DFT results

Task: estimate the optB88-vdW result for WVC$_2$ (Pmm2, No. 25) (-1.5% biaxial strain in the (001) plane).
Answer: density of states within about 0.2 eV of the Fermi energy 0.725 states/eV per atom, mean Fermi speed 2.966 10⁵ m/s, energy difference ΔE with respect to the unstrained lattice 9.922 meV/atom and average in-plane stress (tensile positive) -11.16 GPa

Q: What does PBE+U give for Ti$_2$SnCa$_3$O$_9$ (Cmmm, No. 65)?
A: The electron band mass is 1.25 m₀.

Q: What does LDA give for Hf$_2$NO (R-3m, No. 166)?
A: The cell volume per atom is 11 Å^3/atom.

Task: estimate the PBE+SOC result for BaCoFeAs2 (I-4m2).
Answer: density of states within about 0.2 eV of the Fermi energy 0.553 states/eV per atom

Q: What does PBE give for TiO$_2$ (P3$_2$21, No. 154) (+0.8% biaxial strain in the (0001) plane)?
A: The electron band mass is 1.19 m₀.
When unstrained TiO2 (anatase, I41/amd) is measured, the electron mass is 1 m_e (smallest effective mass, slightly oxygen-deficient).

Task: estimate the SevenNet-0 (machine-learned potential) result for Mn (Im-3m, No. 229) (remark: not the ground state).
Answer: elastic constant C$_{11}$ 209.4 GPa, elastic constant C$_{12}$ 219.4 GPa and elastic constant C$_{44}$ 81.90 GPa

Q: What does PET-OMat-S (machine-learned potential) give for Fe$_2$BiScO$_6$ (R3, No. 146) (remark: without LO-TO splitting)?
A: The highest Γ-point phonon frequency is 609 1/cm.

Task: estimate the r²SCAN result for a 2D slab of SnTiSSe$_3$ (+3% uniaxial strain along a shortest lattice vector, other dimensions held).
Answer: vacuum work function 6.2 eV

Task: estimate the rev-vdW-DF2 result for Sn3GeO4 (P21) (-3% biaxial strain in the (010) plane).
Answer: theoretical E$_g$ (direct) 1.344 eV

Task: estimate the SevenNet-0+D3(BJ) (machine-learned potential) result for cubic InP (F-43m, No. 216) (-1% uniaxial strain along [110]) (remark: without LO-TO splitting).
Answer: highest Γ-point phonon frequency 280 1/cm
Experiment gives unstrained InP (zincblende, F-43m) a highest zone-centre phonon of 308.2 cm⁻¹ (4.2 K, quoted from earlier work).

Task: estimate the PBE+D3(BJ) result for epsilon-InSe.
Answer: cell volume per atom 29 Å^3/atom

Task: estimate the GFN1-xTB (tight binding) result for TiSi3C4 (P-4m2).
Answer: elastic Debye temperature θ$_D$ 754.2 K